Crystal  Space group  Case  Theory  Result  measured
MoSeTe  Amm2  -  rev-vdW-DF2  crystal density 7.345 g/cm3; nearest-neighbor distance averaged over all atoms 2.638 Å  -
LuTaO4 (lutetium tantalum oxide)  P-4m2  -  DFT-LDA  crystal density 11.00 g/cm3; nearest-neighbor distance averaged over all atoms 2.061 Å; lattice parameter along the a axis 3.504 Å; lattice constant c 5.163 Å; mean distance d_avg of the 4 nearest atoms from the Lu site 2.115 Å  LuTaO4 (phase not stated): density 9.75 g/cm³
wurtzite HgTe  P63mc  at 0.5 GPa  r²SCAN  crystal density 7.741 g/cm3; nearest-neighbor distance averaged over all atoms 2.837 Å; minimum distance from Hg to any other atom 2.837 Å  HgTe (coloradoite, F-43m) at ambient pressure: density 8.0855 g/cm³ (X-ray)
RuPb2TaO6  Fm-3m  -  GGA-PBE  crystal density 10.02 g/cm3; nearest-neighbor distance averaged over all atoms 2.174 Å; lattice parameter along the a axis 8.068 Å; mean distance d_avg of the 6 nearest atoms from the Ru site 2.033 Å  -
chalcopyrite InLiTe2  -  -  r²SCAN  crystal density 4.696 g/cm3; nearest-neighbor distance averaged over all atoms 2.777 Å; lattice parameter along the a axis 6.489 Å; lattice constant c 12.66 Å; mean distance d_avg of the 4 nearest atoms from the Te site 2.787 Å  density 4.87 g/cm³ (tetragonal), a = 6.419, c = 12.486 Å (tetragonal)
TiPdGe2 (titanium palladium germanide)  Pmn2_1  -  GGA-PBEsol  crystal density 7.953 g/cm3; nearest-neighbor distance averaged over all atoms 2.569 Å; lattice parameter along the a axis 4.039 Å; lattice parameter b 5.908 Å; lattice constant c 5.242 Å; mean distance d_avg of the 6 nearest atoms from the Pd site 2.579 Å  -
Y3ScNi4Sb4 (yttrium scandium nickel antimonide)  P-43m  -  GGA-PBEsol  crystal density 7.139 g/cm3; nearest-neighbor distance averaged over all atoms 2.670 Å; lattice parameter along the a axis 6.218 Å; mean distance d_avg of the 4 nearest atoms from the Sc site 2.625 Å  -
Ru-Fe-Ni compound RuFe2Ni  P4/mmm  -  GGA-PBEsol  crystal density 9.757 g/cm3; nearest-neighbor distance averaged over all atoms 2.443 Å; lattice parameter along the a axis 2.982 Å; lattice constant c 5.196 Å; mean distance d_avg of the 14 nearest atoms from the Ni site 2.611 Å  -
BaSrSn2S6 (barium strontium tin sulfide)  P-6m2  -  GGA-PBEsol  crystal density 4.389 g/cm3; nearest-neighbor distance averaged over all atoms 2.711 Å; lattice parameter along the a axis 6.772 Å; lattice constant c 6.237 Å; mean distance d_avg of the 6 nearest atoms from the Sn site 2.543 Å  -
1T-TiSe2  P-3m1  -  PBE+D3(BJ)  crystal density 5.556 g/cm3; nearest-neighbor distance averaged over all atoms 2.541 Å; lattice parameter along the a axis 3.481 Å; lattice constant c 5.862 Å; mean distance d_avg of the 6 nearest atoms from the Ti site 2.541 Å  density 5.26 g/cm³ (hexagonal), a = 3.536, c = 6.021 Å (powder X-ray diffraction)
BaH2 (barium hydride)  Fm-3m  -  GGA-PBEsol  crystal density 3.749 g/cm3; nearest-neighbor distance averaged over all atoms 2.716 Å; lattice parameter along the a axis 6.273 Å; minimum distance from Ba to any other atom 2.716 Å  BaH2 (orthorhombic, Pnma): density 4.16 g/cm³ (298 K)
PtGe4 (platinum germanide)  P4/nbm  -  GGA-PBEsol  crystal density 9.163 g/cm3; nearest-neighbor distance averaged over all atoms 2.593 Å; lattice parameter along the a axis 6.016 Å; lattice constant c 4.864 Å; mean distance d_avg of the 13 nearest atoms from the Ge site 2.989 Å  -
NaCl-type LaAs  -  [110] axis strained uniaxially by +1%  GGA-PBEsol  crystal density 6.201 g/cm3; nearest-neighbor distance averaged over all atoms 3.053 Å; minimum distance from As to its nearest neighbors 3.053 Å; maximum first-shell As–neighbour separation r_max 3.062 Å; average lateral strain -0.294 %  -
D019 SnV3  P6_3/mmc  -  GGA-PBEsol  crystal density 7.479 g/cm3; nearest-neighbor distance averaged over all atoms 2.589 Å; lattice parameter along the a axis 5.578 Å; lattice constant c 4.475 Å; mean distance d_avg of the 12 nearest atoms from the V site 2.760 Å  a = 5.694, c = 4.555 Å (diffraction)
Cd3ZnSe4 (cadmium zinc selenide)  Pm  -  r²SCAN  crystal density 5.469 g/cm3; nearest-neighbor distance averaged over all atoms 2.557 Å  -
PdCo3  Pmmm  -  GGA-PBEsol  crystal density 10.15 g/cm3; nearest-neighbor distance averaged over all atoms 2.416 Å; lattice parameter along the a axis 2.571 Å; lattice parameter b 3.480 Å; lattice constant c 5.178 Å; mean distance d_avg of the 12 nearest atoms from the Co site 2.527 Å  -